Calculated properties

* AlIn4PSb4 (No. 44), (100) slab, 4.4 Å thick film: r2SCAN+SOC ionization energy 5.2 eV
* calcium yttrium selenide (CaYSe2) (No. 123), sulfur at the selenium position (next to 4 Ca and 2 Y), 25% S substitution: GGA-PBEsol average DOS within approximately ±0.4 eV of the Fermi level 0.302 states/eV per atom
* CdPb3SeTe3 (No. 38), (010) slab, 8.8 Å thick film: HISS (remark: doubtful: it includes the strain energy of another functional's geometry) surface formation energy 0.2 J m-2
* beta-beryllium nitride: PET-OMat-S (machine-learned potential) V/N 7 Å3/atom [observed: Be3N2 (Ia-3): volume 6.75 Å³/atom (diffraction)]
* In4AlP4Sb (Cm), (11-20) surface, 4.2 Å film: HLE17 electron affinity (EA) 4.3 eV
* MgPt9Al2 (P4/mmm), Ga substituting for Al, 1 in 8: GGA-PBEsol average DOS within approximately ±0.4 eV of the Fermi level 0.634 states/eV per atom
* Sr2Ca2SbBiO (I4mm), (100) surface, 11.9 Å film: r²SCAN surface formation energy 1.0 J m-2
* iron aluminum silicide (Fe2Al3Si) (No. 227): MACE-MPA-0 (machine-learned potential) formation energy from the elements -0.4 eV atom⁻¹